{"formula": "tetragonal potassium sodium copper oxide KNa₂CuO₂", "sg": "I4mm, tetragonal", "xc": "PBEsol", "calculated direct gap Eg,dir [eV]": 1.875}
{"formula": "orthorhombic Ge₂N₂O", "sg": "Cmc2₁, orthorhombic", "case": "+2% uniaxial strain along [010]", "xc": "LDA", "calculated direct gap Eg,dir [eV]": 2.893}
{"formula": "monoclinic Ag₂MgSiS₃Se", "sg": "Cm, monoclinic", "xc": "LDA", "calculated direct gap Eg,dir [eV]": 1.245}
{"formula": "tetragonal indium gallium aluminum phosphide InGa₂Al₃P₆", "sg": "P-4m2, tetragonal", "xc": "HSE06", "calculated direct gap Eg,dir [eV]": 2.336}
{"formula": "orthorhombic Ca₂Y₂AgAuTe₆", "sg": "Amm2, orthorhombic", "case": "-1% biaxial strain in the (001) plane", "xc": "HSE06", "calculated direct gap Eg,dir [eV]": 1.422}
{"formula": "orthorhombic BeZn₃S₂Se₂", "sg": "Cmm2, orthorhombic", "xc": "HSE06", "calculated direct gap Eg,dir [eV]": 3.253}
{"formula": "cubic ceria", "case": "-3% biaxial strain in the (110) plane", "xc": "r²SCAN0+SOC", "calculated direct gap Eg,dir [eV]": 4.744, "observed": "unstrained CeO2 (cubic fluorite, Fm-3m): smallest direct gap 3.27 eV (powder, UV-vis absorption)"}
{"formula": "trigonal InAl₃P₃As", "sg": "P3m1, trigonal", "xc": "HSE06", "calculated direct gap Eg,dir [eV]": 2.376}
{"formula": "trigonal Al₆As₅Sb", "sg": "P3m1, trigonal", "xc": "M06-2X", "calculated direct gap Eg,dir [eV]": 3.526}
{"formula": "tetragonal Al₃PSb₂", "sg": "I-4m2, tetragonal", "case": "at 1.5 GPa", "xc": "LDA", "calculated direct gap Eg,dir [eV]": 0.784}
{"formula": "HfSn3SSe7", "sg": "P3m1", "case": "-2.4% biaxial strain in the (0001) plane", "xc": "r²SCAN+D3(BJ)", "calculated direct gap Eg,dir [eV]": 1.193}
{"formula": "Sc2InN3", "sg": "I4/mmm", "case": "at 5 GPa", "xc": "revPBE0", "calculated direct gap Eg,dir [eV]": 2.377}
{"formula": "trigonal hafnium zirconium platinum sulfide HfZrPtS₆", "sg": "P3m1, trigonal", "case": "+1.5% biaxial strain in the (0001) plane", "xc": "HSE06+D3(BJ)", "calculated direct gap Eg,dir [eV]": 1.730, "ΔE vs. the undeformed cell [meV/atom]": 5.650, "half-trace of the in-plane stress tensor (compression negative) [GPa]": 2.964}
{"formula": "monoclinic SnPb₂SiO₈", "sg": "C2/m, monoclinic", "xc": "MS-PBEl", "calculated direct gap Eg,dir [eV]": 0.166}
{"formula": "monoclinic lithium vanadium oxide Li₅VO₅", "sg": "C2/m, monoclinic", "xc": "HSE06", "calculated direct gap Eg,dir [eV]": 3.025}
{"formula": "Ba4Hf3O10", "sg": "I4/mmm", "case": "at 8 GPa", "xc": "r²SCAN+D3(BJ)", "calculated direct gap Eg,dir [eV]": 4.268}
{"formula": "trigonal SrBePH", "sg": "P3m1, trigonal", "case": "on the lattice of CaBePH", "xc": "PBEsol", "calculated direct gap Eg,dir [eV]": 2.092}
{"formula": "α-Bi₂SeO₅", "case": "-0.8% biaxial strain in the (100) plane", "xc": "HSE06+D3(BJ)", "calculated direct gap Eg,dir [eV]": 4.099}
{"formula": "KCuCl2", "sg": "R-3m", "case": "+2% biaxial strain in the (0001) plane", "xc": "PBEsol", "calculated direct gap Eg,dir [eV]": 3.301}
{"formula": "tetragonal magnesium tin phosphide MgSnP₂", "sg": "I-42d, tetragonal", "xc": "PBEsol", "calculated direct gap Eg,dir [eV]": 1.266}
{"formula": "rock-salt CdS", "sg": "Fm-3m", "case": "+3% biaxial strain in the (111) plane", "xc": "rSCAN", "calculated direct gap Eg,dir [eV]": 1.575, "observed": "unstrained CdS (hexagonal, P63mc): band gap 2.42 eV"}
{"formula": "triclinic In₂Si₂S₃O₃", "sg": "P1, triclinic", "case": "+2% uniaxial strain along [001], other dimensions held", "xc": "rev-vdW-DF2", "calculated direct gap Eg,dir [eV]": 1.819}
{"formula": "orthorhombic magnesium zinc sulfide MgZn₂S₃", "sg": "Imm2, orthorhombic", "xc": "MGGAC", "calculated direct gap Eg,dir [eV]": 3.734}
{"formula": "chalcopyrite beryllium silicon nitride", "case": "-1% biaxial strain in the (110) plane", "xc": "LDA", "calculated direct gap Eg,dir [eV]": 3.405}